Formula & Space group & Case & Method & Remark & Mean atomic volume [Å³ per atom] & expt. \\
\hline
In2GaAlSe6 & R3 & - & DFT-PBEsol & - & 23.1 & - \\
orthorhombic Al$_{4}$PtCo$_{2}$Ru & No. 65 & under biaxial strain of -1% in the (001) plane & DFT-PBEsol & - & 12.3 & - \\
SnGe7Si4 & Cm & -1.5% biaxial strain in the (010) plane & DFT-PBE & - & 23.0 & - \\
rhombohedral ordered Sn$_{3}$P$_{0.5}$As$_{1.5}$ & No. 166 & - & DFT-PBEsol & - & 29.4 & - \\
hexagonal ZnTi & No. 187 & - & MACE-MPA-0 (machine-learned potential) & - & 16.1 & - \\
rhombohedral ordered In$_{0.5}$Ga$_{0.5}$AlO$_{3}$ & No. 146 & pressurized to 2 GPa & DFT-PBEsol & - & 9.7 & - \\
hexagonal AlB$_{2}$As$_{3}$ & No. 187 & - & PBE+D3(BJ) & - & 17.5 & - \\
TiTa2NbC4 & R3m & +1% biaxial strain in the (0001) plane & DFT-PBEsol & - & 10.9 & - \\
tetragonal TiBa$_{2}$Te$_{4}$ & No. 139 & - & DFT-PBEsol & - & 34.5 & - \\
rock-salt hafnium(III) nitride & - & - & DFT (r2SCAN) & - & 11.6 & volume = 11.53 Å³/atom (diffraction) \\
orthorhombic ZrHfS$_{3}$O & No. 74 & Imm2 ordering, 36% unlike pairs & DFT-PBE & - & 19.9 & - \\
Ti5V3Si8 & Cmmm & - & DFT-PBEsol & - & 13.6 & - \\
ZnSe (zinc monoselenide) & - & - & DFT-PBEsol & - & 22.3 & volume = 22.55 Å³/atom (diffraction) \\
PrBi2O4I & P4/mmm & -1% uniaxial strain along [100] & DFT-PBEsol & - & 18.5 & unstrained PrBi2O4I (P4/mmm): volume = 18.94 Å³/atom (diffraction) \\
L12 NiFe$_{3}$ & No. 221 & [001] axis strained uniaxially by +1% & MACE-MPA-0 (machine-learned potential) & - & 11.6 & - \\
monoclinic HfCl$_{4}$ (hafnium(IV) chloride) & No. 13 & under biaxial strain of -0.75% in the (001) plane & PBE+D3(BJ) & - & 27.0 & unstrained HfCl4 (P2/c): volume = 27.35 Å³/atom (diffraction) \\
monoclinic PtTi$_{6}$ZrSi$_{8}$ & No. 6 & - & DFT (r2SCAN) & - & 15.2 & - \\
cubic ZnCo$_{2}$O$_{4}$ (zinc cobaltite) & No. 227 & - & PBE+U & - & 9.7 & - \\
HfTaCN & P3m1 & P3m1 order with 25% unlike pairs & DFT-PBEsol & - & 11.5 & - \\
hexagonal SnCdW$_{6}$Se$_{6}$ & No. 174 & - & GFN1-xTB (tight binding) & - & 19.0 & - \\
orthorhombic ordered Sn$_{0.375}$Si$_{0.625}$ & No. 35 & - & PET-OMat-S (machine-learned potential) & - & 25.7 & - \\
CrMoN2 & P-3m1 & P-3m1 order with 25% unlike pairs & DFT-PBE & doubtful: the cells may differ in a second way, such as a distortion that only some of them made, so their differences needn't come from the stated change & 9.1 & - \\
trigonal ordered Mg$_{0.5}$Zn$_{0.5}$S$_{0.5}$Se$_{0.5}$ & No. 156 & - & DFT-PBEsol & - & 22.5 & - \\
AgSbSe2 & P3m1 & at 4 GPa & DFT-PBEsol & - & 26.6 & - \\